{"formula": "rocksalt BaSe", "sg": "Fm-3m, No. 225", "case": "+3.6% strain along the [111] axis, no transverse cell relaxation", "xc": "PBEsol", "remark": "without LO-TO splitting", "highest-frequency Γ mode without LO–TO splitting [cm⁻¹]": 99, "observed": "unstrained BaSe (Fm-3m): highest zone-centre phonon = 100 cm⁻¹ (infrared reflection TO mode)"}
{"formula": "rock-salt PbTe", "sg": "Fm-3m", "xc": "LDA", "remark": "without LO-TO splitting", "highest-frequency Γ mode without LO–TO splitting [cm⁻¹]": 51, "observed": "highest zone-centre phonon = 18 cm⁻¹ (rock salt, 5 K, optical spectroscopy)"}
{"formula": "MoS4Sn", "sg": "P-6m2, No. 187", "case": "under uniaxial strain of +4.5% in the [0001] direction", "xc": "LDA", "remark": "without LO-TO splitting", "highest-frequency Γ mode without LO–TO splitting [cm⁻¹]": 432}
{"formula": "Br6CdRb2Sn", "sg": "P4/mmm, No. 123", "xc": "PET-OMat-S (machine-learned potential)", "remark": "without LO-TO splitting", "highest-frequency Γ mode without LO–TO splitting [cm⁻¹]": 143}
{"formula": "LuSi2", "sg": "P6/mmm", "case": "+1% biaxial strain in the (0001) plane", "xc": "PBE", "remark": "without LO-TO splitting", "highest-frequency Γ mode without LO–TO splitting [cm⁻¹]": 379}
{"formula": "ordered Ga0.5Al0.5N", "sg": "P3m1, No. 156", "case": "-2.4% isotropic strain within the (0001) plane", "xc": "revPBE", "remark": "without LO-TO splitting", "highest-frequency Γ mode without LO–TO splitting [cm⁻¹]": 711}
{"formula": "ordered CsCaCl2.5Br0.5", "sg": "Cmmm, No. 65", "xc": "PBEsol", "remark": "without LO-TO splitting", "highest-frequency Γ mode without LO–TO splitting [cm⁻¹]": 267}
{"formula": "CuPtZr2", "sg": "P4/mmm, No. 123", "xc": "PBE", "remark": "without LO-TO splitting", "highest-frequency Γ mode without LO–TO splitting [cm⁻¹]": 212}
{"formula": "InGaPAs", "sg": "R3m", "xc": "vdW-DF", "remark": "without LO-TO splitting", "highest-frequency Γ mode without LO–TO splitting [cm⁻¹]": 294}
{"formula": "B2NP", "sg": "R3m, No. 160", "xc": "PBE", "remark": "without LO-TO splitting", "highest-frequency Γ mode without LO–TO splitting [cm⁻¹]": 996}
{"formula": "rutile GeO2", "case": "external pressure of 5 GPa", "xc": "PBE", "remark": "without LO-TO splitting", "highest-frequency Γ mode without LO–TO splitting [cm⁻¹]": 816, "observed": "GeO2 (rutile, P42/mnm) at ambient pressure: highest zone-centre phonon = 870 cm⁻¹ (single crystal, B2g, Raman)"}
{"formula": "CaH2O2", "sg": "P-3m1", "case": "+3% biaxial strain in the (0001) plane", "xc": "PBE+D3(BJ)", "remark": "without LO-TO splitting", "highest-frequency Γ mode without LO–TO splitting [cm⁻¹]": 3714, "observed": "unstrained CaH2O2 (portlandite, P-3m1): highest zone-centre phonon = 3640 cm⁻¹ (powder, FTIR transmittance in KBr pellet)"}
{"formula": "As4Ga3AlN8", "sg": "P3m1", "xc": "PET-OMat-S (machine-learned potential)", "remark": "without LO-TO splitting", "highest-frequency Γ mode without LO–TO splitting [cm⁻¹]": 696}
{"formula": "C3GeSi2", "sg": "I-4m2, No. 119", "xc": "PET-OMat-S (machine-learned potential)", "remark": "without LO-TO splitting", "highest-frequency Γ mode without LO–TO splitting [cm⁻¹]": 821}
{"formula": "HfO8Si3", "sg": "C2/m, No. 12", "xc": "PBE", "remark": "without LO-TO splitting", "highest-frequency Γ mode without LO–TO splitting [cm⁻¹]": 860}
{"formula": "VW3Ge4Si4", "sg": "Imm2", "xc": "MACE-MPA-0 (machine-learned potential)", "remark": "without LO-TO splitting", "highest-frequency Γ mode without LO–TO splitting [cm⁻¹]": 309}